compound  method  V/N [Å3/atom]  measured
thorianite (ThO2)  MS0  14.5  volume = 14.57 Å³/atom (diffraction)